NaIn (space group Fd-3m), +2.4% biaxial strain in the (001) plane by r²SCAN → density of states within about 0.2 eV of the Fermi level 0.168 states/eV per atom, mean Fermi velocity 7.483 10⁵ m/s, energy relative to the unstrained cell 3.321 meV/atom, mean in-plane stress, positive in tension 0.864 GPa
Ni2AgSi (space group Fm-3m) by GGA-PBEsol → density 8.650 g/cm³, mean distance to the nearest neighbour 2.509 Å, lattice constant a 5.794 Å, mean distance from the Si site to its 8 nearest neighbours 2.509 Å
Ti2InN MAX phase by GGA-PBEsol → energy of formation -1.22 eV per atom
antifluorite Na2Se by PET-OMAD-S (machine-learned potential) → Poisson's ratio (Hill average) 0.252, longitudinal speed of sound in a polycrystal 3.963 km/s, transverse speed of sound in a polycrystal 2.282 km/s, elastic Debye temperature 254.7 K
Ag2CuIn (space group P-6m2) by r²SCAN+D3(BJ) → energy of formation 0.14 eV per atom
T2-MgAl2C2, under 2 GPa by r²SCAN → mean electron mass 0.35 electron masses
Ag (space group Fm-3m), at 1.5 GPa by GGA-PBEsol → electron-phonon coupling constant λ 0.117, electrons' mean free path at 300 K 54.69 nm [experiment: Ag (Fm-3m) at ambient pressure: electron–phonon coupling constant = 0.1 (point-contact (transport-like) lambda, free-electron model, point-contact spectroscopy)]
Ca2PI (space group R-3m) by r²SCAN+D4 → volume 29.5 Å³ per atom [experiment: volume = 29.75 Å³/atom (diffraction)]
strontium zinc antimonide SrZn2Sb2 (space group No. 164) by PET-OMat-S (machine-learned potential) → volume 28.0 Å³ per atom [experiment: volume = 27.06 Å³/atom (diffraction)]
CsCl-type MgLa by r²SCAN → electron-phonon coupling constant λ 0.629, electrons' mean free path at 300 K 2.921 nm
CsCl-type PdCa by GGA-PBE (remark: doubtful) → mean Fermi velocity 4.826 10⁵ m/s
delafossite CuAlO2 (space group R-3m), at 12 GPa by GGA-PBEsol → static permittivity 9.6 [experiment: CuAlO2 (R-3m) at ambient pressure: static permittivity = 5.5 (single crystal, along c, polarized infrared reflectance)]